Computed values

Q: What does rev-vdW-DF2 give for V2WMoTe8 [Pmm2] (+1.5% biaxial strain in the (010) plane)?
A: The unit-cell parameter a is 3.615 Å, the b is 13.47 Å, the lattice constant c is 6.269 Å, the density is 7.633 g/cm^3, the mean nearest-neighbour (NN) spacing is 2.707 Å and the shortest bond length from Te to its first coordination sphere is 2.695 Å.

Q: What does GGA-PBEsol give for LaSb2 [Cmce] (ε_biax = -2.4% in the (001) plane)?
A: The unit-cell parameter a is 6.171 Å, the b is 6.056 Å, the lattice constant c is 18.57 Å, the density is 7.319 g/cm^3, the mean nearest-neighbour (NN) spacing is 2.998 Å and the shortest bond length from Sb to its first coordination sphere is 2.810 Å.
Experiment gives LaSb2 (Cmce) a = 4.42, c = 18.56 Å (diffraction, on the paper's own axes).

Q: What does GGA-PBEsol give for IrSn2 [Fm-3m] (at 3 GPa)?
A: The unit-cell parameter a is 6.292 Å, the density is 11.46 g/cm^3, the mean nearest-neighbour (NN) spacing is 2.724 Å, the shortest bond length from Ir to its first coordination sphere is 2.724 Å, the longest Ir–neighbour distance in the first coordination sphere is 2.724 Å and the (V − V_0)/V_0 is -2.144 %.
Experimentally, IrSn2 (fluorite, Fm-3m) at ambient pressure has a = 6.34 Å (298 K).

Task: estimate the GGA-PBE result for In3Ga2AsSb4 [R3m].
Answer: unit-cell parameter a 4.512 Å, lattice constant c 55.33 Å, density 5.341 g/cm^3 and mean nearest-neighbour (NN) spacing 2.704 Å

Task: estimate the GGA-PBEsol result for LiNbO3 [P21/c] (+1% strain applied along the [010] axis).
Answer: unit-cell parameter a 6.156 Å, b 8.269 Å, lattice constant c 9.395 Å, density 4.106 g/cm^3, mean nearest-neighbour (NN) spacing 1.904 Å and shortest bond length from Li to its first coordination sphere 1.906 Å
When unstrained LiNbO3 (R3c) is measured, the density is 4.63 g/cm³ (single crystal).

Task: estimate the GGA-PBE result for NbRuB [P-62m] (-1.5% uniaxial strain along [11-20]).
Answer: unit-cell parameter a 6.284 Å, lattice constant c 3.260 Å, density 9.226 g/cm^3, mean nearest-neighbour (NN) spacing 2.356 Å, shortest bond length from Ru to its first coordination sphere 2.230 Å and longest Ru–neighbour distance in the first coordination sphere 2.793 Å

Task: estimate the DFT-LDA result for ScInAlN3 [C2/m] (ε_biax = -2.4% in the (100) plane).
Answer: unit-cell parameter a 13.66 Å, b 3.067 Å, lattice constant c 6.058 Å, density 6.131 g/cm^3, mean nearest-neighbour (NN) spacing 2.115 Å and shortest bond length from N to its first coordination sphere 2.048 Å

Q: What does rev-vdW-DF2 give for AlSb2BiTe5 [P3m1]?
A: The unit-cell parameter a is 4.335 Å, the lattice constant c is 17.35 Å, the density is 6.571 g/cm^3 and the mean nearest-neighbour (NN) spacing is 3.041 Å.

Q: What does GGA-PBE give for Ba2CaWO6 [I4/m]?
A: The unit-cell parameter a is 5.970 Å, the lattice constant c is 8.528 Å, the density is 6.496 g/cm^3 and the mean nearest-neighbour (NN) spacing is 2.154 Å.
Experimentally, it has a = 5.937, c = 8.402 Å (diffraction).

Task: estimate the GGA-PBE result for YSc2AlN4 [R3m].
Answer: unit-cell parameter a 3.205 Å, lattice constant c 31.15 Å, density 4.705 g/cm^3 and mean nearest-neighbour (NN) spacing 2.236 Å

Q: What does PBE+U give for Na2CuMnF7 [Imma]?
A: The unit-cell parameter a is 7.808 Å, the b is 10.25 Å and the lattice constant c is 7.300 Å.

Task: estimate the GGA-PBEsol result for SrZnOsO4 [I4mm].
Answer: unit-cell parameter a 3.779 Å, lattice constant c 12.55 Å, density 7.546 g/cm^3, mean nearest-neighbour (NN) spacing 1.981 Å, shortest bond length from O to its first coordination sphere 1.890 Å and longest O–neighbour distance in the first coordination sphere 2.153 Å

Q: What does GGA-PBE give for Ni4B3 [C2/c] (+1% biaxial strain in the (100) plane)?
A: The unit-cell parameter a is 6.325 Å, the b is 4.944 Å, the lattice constant c is 7.926 Å, the density is 7.318 g/cm^3, the mean nearest-neighbour (NN) spacing is 1.998 Å and the shortest bond length from B to its first coordination sphere is 1.876 Å.
Experimentally, Ni4B3 (C2/c) has a = 6.428, b = 4.88, c = 7.819 Å (crystal structure refinement, on the paper's own axes). Experimentally, unstrained Ni4B3 (monoclinic, C2/c) has a density of 7.43 g/cm³ (theoretical density from lattice).

Q: What does GGA-PBE give for HfTaV2Si4 [Pmmm]?
A: The unit-cell parameter a is 3.517 Å, the b is 4.484 Å, the lattice constant c is 7.580 Å, the density is 7.969 g/cm^3 and the mean nearest-neighbour (NN) spacing is 2.574 Å.

Task: estimate the GGA-PBEsol result for PbAl2ZrO6 [Imm2] (ε_biax = -3% in the (010) plane).
Answer: unit-cell parameter a 5.210 Å, b 7.692 Å, lattice constant c 5.106 Å, density 7.276 g/cm^3, mean nearest-neighbour (NN) spacing 1.945 Å and shortest bond length from Pb to its first coordination sphere 2.300 Å

Task: estimate the GGA-PBEsol result for CrPt2CoO4 [P-1] (+0.8% biaxial strain in the (010) plane).
Answer: unit-cell parameter a 2.851 Å, b 4.864 Å, lattice constant c 6.281 Å, density 11.17 g/cm^3, mean nearest-neighbour (NN) spacing 1.938 Å and shortest bond length from Co to its first coordination sphere 1.910 Å

Q: What does GGA-PBEsol give for CoCu [Cmmm]?
A: The unit-cell parameter a is 2.602 Å, the b is 4.037 Å, the lattice constant c is 4.175 Å, the density is 9.273 g/cm^3, the mean nearest-neighbour (NN) spacing is 2.402 Å and the minimum nearest-neighbour distance for Cu is 2.402 Å.

Task: estimate the PBE+D3(BJ) result for AlB2N3 [Amm2] (at 2 GPa).
Answer: unit-cell parameter a 6.351 Å, b 2.690 Å, lattice constant c 14.42 Å, density 2.444 g/cm^3, mean nearest-neighbour (NN) spacing 1.543 Å and shortest bond length from N to its first coordination sphere 1.357 Å

Task: estimate the r²SCAN result for orthorhombic CrB (+2% strain applied along the [010] axis).
Answer: unit-cell parameter a 2.890 Å, b 7.950 Å, lattice constant c 2.890 Å, density 6.283 g/cm^3, mean nearest-neighbour (NN) spacing 1.957 Å and shortest bond length from B to its first coordination sphere 1.772 Å
In the lab, CrB (Cmcm) shows a = 2.967, b = 7.853, c = 2.927 Å (polycrystal, X-ray diffraction, on the paper's own axes). In the lab, unstrained CrB (orthorhombic, Cmcm) shows a density of 6.11 g/cm³ (X-ray density).

Task: estimate the GGA-PBEsol result for GaAlPSb [P3m1].
Answer: unit-cell parameter a 4.088 Å, lattice constant c 6.779 Å, density 4.222 g/cm^3 and mean nearest-neighbour (NN) spacing 2.450 Å

Task: estimate the GGA-PBE result for RuPdSi4 [R-3m] (ε_biax = -1% in the (0001) plane).
Answer: unit-cell parameter a 3.854 Å, lattice constant c 43.47 Å, density 5.699 g/cm^3, mean nearest-neighbour (NN) spacing 2.454 Å, shortest bond length from Si to its first coordination sphere 2.405 Å and longest Si–neighbour distance in the first coordination sphere 2.657 Å

Task: estimate the GGA-PBEsol result for alpha-quartz-type CO2 (under 5 GPa).
Answer: unit-cell parameter a 3.989 Å, lattice constant c 4.569 Å, density 3.482 g/cm^3, mean nearest-neighbour (NN) spacing 1.388 Å, shortest bond length from C to its first coordination sphere 1.388 Å and longest C–neighbour distance in the first coordination sphere 1.394 Å
Experiment gives CO2 (solid, Pa-3) at ambient pressure a density of 1.6 g/cm³.

Q: What does GGA-PBEsol give for IrAgCuAl9 [P4mm] (ε_biax = +2.25% in the (001) plane)?
A: The unit-cell parameter a is 4.020 Å, the lattice constant c is 11.54 Å, the density is 5.403 g/cm^3, the mean nearest-neighbour (NN) spacing is 2.747 Å, the shortest bond length from Ag to its first coordination sphere is 2.842 Å and the longest Ag–neighbour distance in the first coordination sphere is 2.899 Å.

Task: estimate the GGA-PBE result for Sr6SiGeO2 [Pmma] (ε_biax = +1.6% in the (001) plane).
Answer: unit-cell parameter a 10.34 Å, b 7.279 Å, lattice constant c 7.142 Å, density 4.069 g/cm^3, mean nearest-neighbour (NN) spacing 2.705 Å and shortest bond length from Ge to its first coordination sphere 3.170 Å

Task: estimate the GGA-PBEsol result for HfSn3O8 [Pmmm] (under 3 GPa).
Answer: unit-cell parameter a 3.533 Å, b 5.049 Å, lattice constant c 7.214 Å, density 8.551 g/cm^3, mean nearest-neighbour (NN) spacing 2.174 Å and shortest bond length from O to its first coordination sphere 2.173 Å

Q: What does r²SCAN give for SnSiO4 [Cc] (+1.2% strain applied along the [010] axis)?
A: The unit-cell parameter a is 9.617 Å, the b is 5.091 Å, the lattice constant c is 8.883 Å, the density is 3.535 g/cm^3, the mean nearest-neighbour (NN) spacing is 1.671 Å and the shortest bond length from Si to its first coordination sphere is 1.607 Å.

Q: What does PBE+D3(BJ) give for Pt5SSe5Te4 [P3m1]?
A: The unit-cell parameter a is 3.876 Å, the lattice constant c is 24.35 Å, the density is 10.02 g/cm^3, the mean nearest-neighbour (NN) spacing is 2.579 Å, the shortest bond length from Pt to its first coordination sphere is 2.514 Å and the longest Pt–neighbour distance in the first coordination sphere is 2.640 Å.

Task: estimate the GGA-PBE result for LiZnB2 [P-6m2] (at 4 GPa).
Answer: unit-cell parameter a 3.813 Å, lattice constant c 3.191 Å, density 3.881 g/cm^3, mean nearest-neighbour (NN) spacing 1.899 Å, shortest bond length from Zn to its first coordination sphere 2.202 Å and longest Zn–neighbour distance in the first coordination sphere 2.202 Å

Q: What does r²SCAN give for Au2Pb [Fd-3m]?
A: The unit-cell parameter a is 8.049 Å, the density is 15.32 g/cm^3 and the mean nearest-neighbour (NN) spacing is 3.009 Å.
As measured, it has a = 7.91 Å (C15 (Cu2Mg type)).

Q: What does GGA-PBEsol give for Ruddlesden-Popper Sr2TiO4 (under 10 GPa)?
A: The unit-cell parameter a is 3.795 Å, the lattice constant c is 12.27 Å, the density is 5.396 g/cm^3, the mean nearest-neighbour (NN) spacing is 2.055 Å, the shortest bond length from O to its first coordination sphere is 1.898 Å and the longest O–neighbour distance in the first coordination sphere is 1.966 Å.
As measured, Sr2TiO4 (I4/mmm) at ambient pressure has a density of 4.7 g/cm³. As measured, Sr2TiO4 (K2NiF4 type, I4/mmm) at ambient pressure has a = 3.88, c = 12.6 Å (X-ray diffraction).

Task: estimate the GGA-PBE result for Ga2NAs [P3m1] (-1% strain applied along the [11-20] axis).
Answer: unit-cell parameter a 3.631 Å, lattice constant c 6.107 Å, density 5.476 g/cm^3, mean nearest-neighbour (NN) spacing 2.113 Å, shortest bond length from As to its first coordination sphere 2.367 Å and longest As–neighbour distance in the first coordination sphere 2.499 Å

Q: What does GGA-PBEsol give for Ti3WCo8 [R3m]?
A: The unit-cell parameter a is 4.624 Å, the lattice constant c is 22.65 Å, the density is 9.488 g/cm^3 and the mean nearest-neighbour (NN) spacing is 2.430 Å.